crystal & space group & case & measured & theory & remark & result \\
\hline
rhombohedral Sc3GaH12 & R-3m, No. 166 & - & - & GGA-PBEsol & - & Hill shear modulus 7.80 GPa; VRH Young's modulus 21.18 GPa; stiffness matrix element C11 46.65 GPa; stiffness matrix element C12 18.01 GPa; stiffness matrix element C13 7.08 GPa \\
Nowotny–Juza lithium zinc phosphide & - & - & - & rSCAN & - & Hill shear modulus 57.50 GPa; VRH Young's modulus 135.8 GPa; stiffness matrix element C11 140.1 GPa; stiffness matrix element C12 36.19 GPa; stiffness matrix element C44 61.55 GPa \\
hexagonal W2CSi & P-6m2, No. 187 & - & - & PET-MAD-S 1.6 (machine-learned potential) & - & Hill shear modulus 146.9 GPa; VRH Young's modulus 374.7 GPa; stiffness matrix element C11 430.6 GPa; stiffness matrix element C12 154.8 GPa; stiffness matrix element C13 224.3 GPa; stiffness matrix element C33 444.3 GPa \\
cubic ScAgO3 & Pm-3m, No. 221 & - & - & MACE-MPA-0 (machine-learned potential) & - & Hill shear modulus 29.03 GPa; VRH Young's modulus 81.45 GPa; stiffness matrix element C11 244.8 GPa; stiffness matrix element C12 87.07 GPa; stiffness matrix element C44 12.59 GPa; Poisson's ratio (Voigt–Reuss–Hill average) 0.403 \\
orthorhombic In2GaAlSb4 & Pmm2, No. 25 & - & - & r2SCAN+D3(BJ) & - & Hill shear modulus 27.15 GPa; VRH Young's modulus 69.24 GPa; Poisson's ratio (Voigt–Reuss–Hill average) 0.275; Vickers hardness (empirical model) 4.100 GPa; isotropic aggregate VP 4.047 km s⁻¹ \\
cubic LiMg2Zn & Fm-3m, No. 225 & - & - & MACE-MPA-0 (machine-learned potential) & - & Hill shear modulus 23.38 GPa; VRH Young's modulus 57.08 GPa; stiffness matrix element C11 47.42 GPa; stiffness matrix element C12 27.44 GPa; stiffness matrix element C44 40.81 GPa; Poisson's ratio (Voigt–Reuss–Hill average) 0.221 \\
rock-salt PbTe & Fm-3m & - & shear modulus 22 GPa (cubic, polycrystal, 293 K, isotropic average from single-crystal data), Young's modulus 54.1 GPa (300 K, from measured sound speeds, ultrasonic pulse-echo), C11 105.3 GPa (rock salt, 300 K), C12 7.7 GPa (altaite, 298 K), C44 13 GPa (altaite, 298 K), Poisson's ratio 0.26 & r²SCAN & - & Hill shear modulus 26.57 GPa; VRH Young's modulus 65.94 GPa; stiffness matrix element C11 115.6 GPa; stiffness matrix element C12 5.84 GPa; stiffness matrix element C44 15.58 GPa; Poisson's ratio (Voigt–Reuss–Hill average) 0.241 \\
trigonal Ga2PAs & P3m1, No. 156 & lattice parameters set to In2PAs values & - & PET-OMat-S+D3(BJ) (machine-learned potential) & - & Hill shear modulus 32.45 GPa; VRH Young's modulus 61.89 GPa; stiffness matrix element C11 63.77 GPa; stiffness matrix element C12 -0.59 GPa; stiffness matrix element C13 -7.13 GPa; stiffness matrix element C33 72.14 GPa \\
Zn4SeTe3 & Pmm2 & - & - & Stillinger-Weber (force field) & - & Hill shear modulus 25.72 GPa; VRH Young's modulus 68.01 GPa; Poisson's ratio (Voigt–Reuss–Hill average) 0.322; isotropic aggregate VP 4.192 km s⁻¹; transverse acoustic velocity vT in polycrystalline form 2.148 km s⁻¹; elastic Debye temperature θD 239.0 K \\
W3MoSe4Te4 & Pmm2 & - & - & PET-OMat-S+D3(BJ) (machine-learned potential) & - & Hill shear modulus 32.69 GPa; VRH Young's modulus 80.99 GPa; Poisson's ratio (Voigt–Reuss–Hill average) 0.239 \\
orthorhombic PdAuGe2 & Pmn21, No. 31 & - & - & PET-OMat-S (machine-learned potential) & - & Hill shear modulus 23.89 GPa; VRH Young's modulus 66.28 GPa; Poisson's ratio (Voigt–Reuss–Hill average) 0.387; isotropic aggregate VP 3.544 km s⁻¹; transverse acoustic velocity vT in polycrystalline form 1.521 km s⁻¹; elastic Debye temperature θD 195.1 K \\
tetragonal Ga2AlP3 & I-4m2, No. 119 & - & - & GGA-PBEsol & - & Hill shear modulus 50.44 GPa; VRH Young's modulus 126.5 GPa; stiffness matrix element C11 162.8 GPa; stiffness matrix element C12 32.23 GPa; stiffness matrix element C13 62.13 GPa \\
orthorhombic SnSiO4 & C2221, No. 20 & - & - & MACE-MPA-0+D3(BJ) (machine-learned potential) & - & Hill shear modulus 13.53 GPa; VRH Young's modulus 27.42 GPa; Poisson's ratio (Voigt–Reuss–Hill average) 0.013; isotropic aggregate VP 2.739 km s⁻¹; transverse acoustic velocity vT in polycrystalline form 1.924 km s⁻¹; elastic Debye temperature θD 246.9 K \\
ReMnAl2Si2 & P-4m2 & - & - & PET-OMat-S (machine-learned potential) & not the ground state & Hill shear modulus 61.96 GPa; VRH Young's modulus 162.1 GPa; stiffness matrix element C11 223.0 GPa; stiffness matrix element C12 83.52 GPa; stiffness matrix element C13 91.86 GPa; stiffness matrix element C33 296.8 GPa \\
hexagonal Ca3Ag3PAs2 & P-6, No. 174 & - & - & GGA-PBEsol & doubtful & Hill shear modulus 44.11 GPa; VRH Young's modulus 110.1 GPa; stiffness matrix element C11 127.0 GPa; stiffness matrix element C12 40.56 GPa; stiffness matrix element C13 48.22 GPa; stiffness matrix element C33 129.5 GPa \\
rhombohedral Cd2SeTe & R3m, No. 160 & - & - & GGA-PBE & - & Hill shear modulus 13.73 GPa; VRH Young's modulus 36.82 GPa; stiffness matrix element C11 60.47 GPa; stiffness matrix element C12 29.00 GPa; stiffness matrix element C13 25.88 GPa; stiffness matrix element C33 64.71 GPa \\
cubic PbZrO3 & Pm-3m & - & C44 62.6 GPa (cubic perovskite, single crystal, paraelectric phase, close to the antiferroelectric transition temperature, Brillouin light scattering) & GGA-PBE & - & Hill shear modulus 77.92 GPa; VRH Young's modulus 200.5 GPa; stiffness matrix element C12 87.31 GPa; stiffness matrix element C44 64.29 GPa; transverse acoustic velocity vT in polycrystalline form 3.154 km s⁻¹ \\
tetragonal BaSrO4 & I422, No. 97 & - & - & MACE-MPA-0 (machine-learned potential) & - & Hill shear modulus 23.23 GPa; VRH Young's modulus 63.81 GPa; stiffness matrix element C11 108.1 GPa; stiffness matrix element C12 102.1 GPa; stiffness matrix element C13 33.76 GPa; stiffness matrix element C33 203.3 GPa \\
rhombohedral potassium niobate & - & - & - & PET-OMAD-S (machine-learned potential) & - & Hill shear modulus 42.99 GPa; VRH Young's modulus 115.5 GPa; stiffness matrix element C11 221.2 GPa; stiffness matrix element C12 89.92 GPa; stiffness matrix element C13 65.89 GPa; stiffness matrix element C33 223.6 GPa \\
orthorhombic W2MoSe9 & Cmmm, No. 65 & - & - & PET-OMAD-S (machine-learned potential) & - & Hill shear modulus 24.60 GPa; VRH Young's modulus 65.06 GPa \\
B1 aluminum nitride & - & lattice parameters set to TiN values & unstrained AlN (P63mc): shear modulus 131 GPa (ceramic, average over several tests, plate impact tests), Young's modulus 308 GPa (298 K) & MACE-MPA-0 (machine-learned potential) & - & Hill shear modulus 122.9 GPa; VRH Young's modulus 285.1 GPa; stiffness matrix element C11 202.2 GPa; stiffness matrix element C12 108.7 GPa; stiffness matrix element C44 229.3 GPa \\
trigonal Ga2TeSe & P3m1, No. 156 & - & - & PET-MAD-S 1.6+D3(BJ) (machine-learned potential) & - & Hill shear modulus 18.28 GPa; VRH Young's modulus 45.28 GPa; maximum zone-centre phonon frequency ω_max of the modelled cell 304.9 1/cm; relative energy vs. the P-6m2 ordering with 30% heteroatomic pairs 1.982 meV per atom \\
orthorhombic FeCoPtNi & Pmmm, No. 47 & - & - & PET-OMat-S (machine-learned potential) & - & Hill shear modulus 96.25 GPa; VRH Young's modulus 244.7 GPa; Poisson's ratio (Voigt–Reuss–Hill average) 0.271; isotropic aggregate VP 4.983 km s⁻¹; transverse acoustic velocity vT in polycrystalline form 2.792 km s⁻¹; elastic Debye temperature θD 399.8 K \\
AgHF2 & R-3m & - & - & GGA-PBEsol & - & Hill shear modulus 3.56 GPa; VRH Young's modulus 10.42 GPa; stiffness matrix element C11 46.53 GPa; stiffness matrix element C12 40.07 GPa; stiffness matrix element C13 47.28 GPa \\
trigonal YScAlN3 & P3m1, No. 156 & - & - & PET-OMAD-S+D3(BJ) (machine-learned potential) & - & Hill shear modulus 130.4 GPa; VRH Young's modulus 322.0 GPa; stiffness matrix element C11 378.5 GPa; stiffness matrix element C12 127.0 GPa; stiffness matrix element C13 95.40 GPa; stiffness matrix element C33 429.1 GPa \\
galena (lead sulfide) & - & - & shear modulus 31.9 GPa (galena, 298 K, isotropic average), Young's modulus 70.4 GPa (ultrasonic pulse echo), C11 127 GPa (rock salt, 300 K), C12 29.8 GPa (cubic), C44 25 GPa (galena, single crystal, 298 K), Poisson's ratio 0.27 (295 K, Voigt-Reuss-Hill average of measured elastic constants) & PET-OMat-S (machine-learned potential) & - & Hill shear modulus 26.30 GPa; VRH Young's modulus 66.95 GPa; stiffness matrix element C11 121.0 GPa; stiffness matrix element C12 13.17 GPa; stiffness matrix element C44 15.54 GPa; Poisson's ratio (Voigt–Reuss–Hill average) 0.273 \\
cubic GaSc3N4 & P-43m, No. 215 & lattice parameters set to GaY3N4 values & - & GGA-PBE & - & Hill shear modulus 43.14 GPa; VRH Young's modulus 104.4 GPa; stiffness matrix element C11 106.8 GPa; stiffness matrix element C12 36.73 GPa; stiffness matrix element C44 49.60 GPa \\
trigonal YCu2GaO4 & P-3m1, No. 164 & - & - & MACE-MPA-0 (machine-learned potential) & - & Hill shear modulus 29.75 GPa; VRH Young's modulus 82.28 GPa; stiffness matrix element C11 142.4 GPa; stiffness matrix element C12 85.41 GPa; stiffness matrix element C13 85.82 GPa; stiffness matrix element C33 312.8 GPa \\
tetragonal La2AsO2 & I4/mmm, No. 139 & - & - & SevenNet-l3i5 (machine-learned potential) & - & Hill shear modulus 27.65 GPa; VRH Young's modulus 70.86 GPa; stiffness matrix element C11 105.2 GPa; stiffness matrix element C12 58.66 GPa; stiffness matrix element C13 18.68 GPa; stiffness matrix element C33 93.32 GPa \\
orthorhombic ZnVCrO4 & Imma, No. 74 & - & - & PET-OMat-S (machine-learned potential) & - & Hill shear modulus 69.38 GPa; VRH Young's modulus 182.7 GPa \\
Sn3P4 & P63/m & - & - & PET-MAD-S 1.6 (machine-learned potential) & - & Hill shear modulus 18.16 GPa; VRH Young's modulus 48.34 GPa; stiffness matrix element C11 72.15 GPa; stiffness matrix element C12 39.05 GPa; stiffness matrix element C13 29.97 GPa; stiffness matrix element C33 86.10 GPa \\
tetragonal In2Al5As7 & I-4m2, No. 119 & - & - & PET-MAD-S 1.6 (machine-learned potential) & - & Hill shear modulus 35.15 GPa; VRH Young's modulus 89.26 GPa; stiffness matrix element C11 119.0 GPa; stiffness matrix element C12 26.36 GPa; stiffness matrix element C13 48.58 GPa; stiffness matrix element C33 96.72 GPa \\